Calculated properties

With SCAN, we obtain for AuPt (space group #123) a density of states within about 0.2 eV of the Fermi level of 0.710 states/eV per atom and a mean Fermi velocity of 5.618 10⁵ m/s.
With r²SCAN+D3(BJ), we obtain for Al3B5N8 (space group P3m1) (at 2 GPa) a density of states within about 0.4 eV of the Fermi level of 0.160 states/eV per atom.
With MACE-MPA-0+D3(BJ) (machine-learned potential), we obtain for antiperovskite Ca3SnO (space group #221) (biaxially strained by +0.75% in the (001) plane) a lowest optical phonon at the zone centre (negative if imaginary) of 117.0 cm⁻¹.
Calculations on Hf2WC3 (space group #139) with PBEsol yield a bulk modulus of 291 GPa.
Calculations on SbB2N3 (space group #193) with GW (G0W0 from PBE) yield a computed band gap of 0.90 eV.
With r2SCAN, we obtain for Pt6Ge2Si (space group #174) a formation energy of -0.45 eV/atom.
With revTPSS, we obtain for a 2D form of C (remark: doubtful) a work function of 4.15 eV.
Calculations on TaN (space group #189) (biaxially strained by -0.75% in the (10-10) plane) with PET-OMat-S (machine-learned potential) yield a volume of 11.4 Å³/atom. In experiments on unstrained TaN (P-62m), the volume is 11.34 Å³/atom (diffraction).
With PBE, we obtain for ScPb2TaO6 (space group #25) (uniaxially strained by -1% along [100]) (remark: doubtful) a hole mass (harmonic mean over directions) of 0.563 m_e.
With PBEsol, we obtain for Sr3HfTiO7 (space group #107) (uniaxially strained by -2.4% along [100]) a volume of 13.5 Å³/atom.
Calculations on Zn5S2Se2Te (space group #160) with PBEsol yield a lattice constant a of 3.969 Å, a lattice constant c of 48.76 Å, a density of 5.066 g/cm³, a mean distance to the nearest neighbour of 2.395 Å, a shortest distance from Se to its first shell of neighbours of 2.419 Å and a longest distance from Se to its first shell of neighbours of 2.445 Å.
Calculations on In3B5N8 (space group P3m1) with PBE+D3(BJ) yield a volume of 11.4 Å³/atom.
Calculations on LiNO2 (space group #44) with PBEsol+D3 yield a volume of 9.8 Å³/atom.
Calculations on LiICl2 (space group #166) with SCAN yield an electron effective mass of 1.74 m_e.
With MACE-MPA-0 (machine-learned potential), we obtain for Ga5AlN3Sb3 (space group Pm) a lowest optical phonon at the zone centre (negative if imaginary) of 28.84 cm⁻¹.
Calculations on K3SbCl6 (space group #225) with HSE06@PBE yield a computed smallest direct gap of 4.222 eV.
With SCAN, we obtain for CrTeO6 (space group #99) (remark: doubtful) a density of states within about 0.2 eV of the Fermi level of 0.081 states/eV per atom.
With PBE, we obtain for ordered Hf0.5Zr0.5O2 (space group #7) (biaxially strained by +2.25% in the (010) plane) a longest distance from Zr to its first shell of neighbours of 2.331 Å and a strain normal to the (010) plane of -1.478 %.
Calculations on Mn3Sn (space group #194) (magnetic ordering: ferromagnetic) with PBE yield a volume of 14.1 Å³/atom.
With rev-vdW-DF2, we obtain for ZrSi3C2Ge2 (space group #156) a volume of 15.2 Å³/atom.
Calculations on YSc4In2N7 (space group #160) (biaxially strained by -2% in the (11-20) plane) with PBEsol yield a computed band gap of 0.63 eV.
With PBEsol, we obtain for NbZn2 (space group Fd-3m) a formation energy of -0.19 eV/atom.
Calculations on Hf3Cu4Ga2 (space group #189) with PET-OMAD-S (machine-learned potential) (remark: without LO-TO splitting) yield a highest zone-center phonon of 233 cm-1.
Calculations on ScInN2 (space group P4/mmm) with PBE yield a volume of 12.4 Å³/atom.